Simulation summary

## Sr4Al2Ge2AsP in Pm
DFT-PBEsol results
cell volume per atom: 28.2 Å^3/atom

## PbMg5Se4Te2 in P3m1, trigonal
PET-OMat-S (machine-learned potential) results
cell volume per atom: 31.4 Å^3/atom

## Ti3NbC2N2 in R3m, rhombohedral, -3% uniaxial deformation along [11-20]
DFT (r2SCAN) results
cell volume per atom: 10.0 Å^3/atom

## BaNiO3 in P63mc, hexagonal
BEEF-vdW results
cell volume per atom: 13.9 Å^3/atom
expt.: volume 13.20 Å³/atom (diffraction)

## Sr3MgO4 in Pm-3m
DFT (r2SCAN) results
cell volume per atom: 15.7 Å^3/atom

## Cs3Tl2GaO6 in C2/m, -0.75% biaxial strain in the (010) plane
MACE-MPA-0 (machine-learned potential) results
cell volume per atom: 17.7 Å^3/atom

## B2 PdAl in Pm-3m, +1.6% biaxial strain in the (001) plane
MS-PBEl results
remark: doubtful: the k-mesh, or the interpolation on it, may be too coarse
cell volume per atom: 14.4 Å^3/atom

## GaAl4AsSb4 in Imm2
PET-OMAD-S+D3(BJ) (machine-learned potential) results
cell volume per atom: 26.8 Å^3/atom